Computed values

Q: What does r2SCAN+rVV10 give for portlandite (CaH₂O₂)?
A: The atomic volume is 10.5 Å³ per atom.
Measurements on CaH2O2 (P-3m1) find a volume of 10.97 Å³/atom (298 K, diffraction).

Task: estimate the hybrid DFT (HSE06) result for Cd5 S1 Se1 Te3 (space group #8) (+1.5% (001) biaxial strain).
Answer: atomic volume 32.1 Å³ per atom

Q: What does r2SCAN-L give for Se1 Sn2 Ta1 Te7 V1 (space group #6) (under an applied pressure of 8 GPa)?
A: The reflectance at 589 nm is 48.50 %, the n(589 nm) is 3.078, the extinction coefficient at 589 nm is 2.698, the n(193 nm) is 1.370 and the extinction coefficient at 193 nm is 2.289.

Task: estimate the DFT-PBEsol result for Co2 Ge1 V1 (space group #225).
Answer: incompressibility 223 GPa

Q: What does hybrid DFT (HSE06) give for Pd6SiC2 (space group P-6)?
A: The N(E) within ~0.2 eV of E_F is 0.206 states/eV per atom.

Task: estimate the DFT-PBEsol result for Br6 K2 Ta1 (space group #225).
Answer: enthalpy of formation -1.40 eV per atom

Task: estimate the DFT (r2SCAN) result for B3 Ga2 N5 (space group #8) (+0.75% (010) biaxial strain).
Answer: atomic volume 8.0 Å³ per atom

Task: estimate the r2SCAN+D3(BJ) result for As4 Te3 (space group #166) (-2.4% (0001) biaxial strain) (remark: doubtful: the k-mesh, or the interpolation on it, may be too coarse).
Answer: N(E) within ~0.2 eV of E_F 0.134 states/eV per atom